How well do first-principles methods describe RbMnBr3 (P63/mmc)?

Lattice constant c: calculated: GGA-PBE 6.554 Å | expt.: 6.543 Å (CsNiCl3 type, X-ray diffraction)
Lattice constant a: calculated: GGA-PBE 7.634 Å | expt.: 7.56 Å (diffraction); 7.462 Å (diffraction)
Density: calculated: r2SCAN+U+rVV10 4.1 g/cm³; r2SCAN+U 3.93 g/cm³; r²SCAN 4.01 g/cm³; r2SCAN+rVV10 4.18 g/cm³; GGA-PBE 3.817 g/cm³ | expt.: 3.98 g/cm³ (CsNiCl3 type, 298 K, pycnometry)
Volume: calculated: GGA-PBE 33.08 Å³/atom; r²SCAN 31.51 Å³/atom; r2SCAN+U+rVV10 30.57 Å³/atom; r2SCAN+rVV10 30.2 Å³/atom; r2SCAN+U 32.13 Å³/atom; PET-OMat-S (machine-learned potential) 33.25 Å³/atom | expt.: 31.43 Å³/atom (diffraction); 31.55 Å³/atom (diffraction)